Formula  Space group  System  Theory  Remark  Result  expt.
ReTe2  P-3m1  -  rev-vdW-DF2  -  volume per atom 25 A^3/atom  -
ScCu2AlO4  C2/m  +0.5% biaxial strain in the (001) plane  SevenNet-l3i5 (machine-learned potential)  -  volume per atom 12 A^3/atom  -
Heusler FeCo2Ge  Fm-3m  at 10 GPa  PBE  doubtful  electronic density of states near the Fermi level (within about 0.2 eV) 0.841 states/eV per atom; DOS spin polarization near EF -55.31 %  -
wurtzite GaP  -  under biaxial strain of +0.75% in the (0001) plane  PBE+D3  -  volume per atom 21 A^3/atom  unstrained GaP (F-43m): volume = 20.24 Å³/atom (diffraction)